KNaBi₄V₂O₁₂ [P1] by G0W0 with spin-orbit coupling => computed E_gap 4.37 eV
NaLi7I8 [Fm-3m] by hybrid DFT (HSE06) => computed E_gap 5.14 eV
B1 aluminum nitride by DD-r2SCANH => computed E_gap 7.10 eV; vs expt.: AlN (phase not stated): band gap 6.28 eV (5 K, direct, optical absorption)
MnFeF₅ [P2₁/c] by r2SCAN+U => computed E_gap 1.91 eV
silver antimony sulfide (AgSbS₂) [Pnma] by DFT (r2SCAN) => computed E_gap 1.10 eV; vs expt.: AgSbS2 (miargyrite, monoclinic, Cc): band gap 1.72 eV (powder, diffuse reflectance spectroscopy)
Na₃FeSc₂Ir₂O₉ [P6₃/mmc] by DFT (r2SCAN) => computed E_gap 0.18 eV
LiBa₂BrO₆ [Fm-3m] by hybrid DFT (HSE06) => computed E_gap 2.52 eV
LaCu₃O₂(CO₃) [Pcca] by r2SCAN+rVV10 => computed E_gap 0.90 eV
YZrIrO6 [I4mm] by DFT (r2SCAN) => computed E_gap 1.05 eV
CsRb₅Te₃ [P3m1] by HSEsol => computed E_gap 2.60 eV
Zr₆AlGe [Cm] by DFT (r2SCAN) => computed E_gap 0.00 eV
MgPdBi₂ [Cmce] by r2SCAN+rVV10 => computed E_gap 0.00 eV